Task: estimate the r2SCAN result for wurtzite GaP (P63mc) (+0.5% biaxial strain in the (11-20) plane).
Answer: mean atomic volume 20.4 Å³/atom
In experiments on unstrained GaP (F-43m), the volume is 20.24 Å³/atom (diffraction).

Task: estimate the r2SCAN result for Al2PSb (R3m) (-4.5% biaxial strain in the (10-10) plane).
Answer: length of lattice vector c 19.36 Å, crystallographic density Dx 3.685 g/cm³, average distance from each atom to its closest neighbor 2.396 Å, shortest P nearest-neighbour distance 2.313 Å, maximum first-shell bond length around phosphorus 2.476 Å and relative change in the (10-10) interplanar spacing 3.167 %

Q: What does vdW-DF-cx give for PtSrGe3 (I4mm) (at 5 GPa)?
A: The mean atomic volume is 19.8 Å³/atom.

Task: estimate the r2SCAN result for Pb5C4Ge (I-4m2) (+1% biaxial strain in the (001) plane, other dimensions held).
Answer: average distance from each atom to its closest neighbor 2.375 Å, shortest C nearest-neighbour distance 2.331 Å and maximum first-shell bond length around carbon 2.356 Å